Computed values

* alpha-GeSe (No. 62), under uniaxial strain of -0.5% in the [010] direction: HSE06 calculated direct band gap 1.401 eV; vs experiment: unstrained GeSe (Pnma): smallest direct gap = 1.15 eV (single crystal, room-temperature absorption)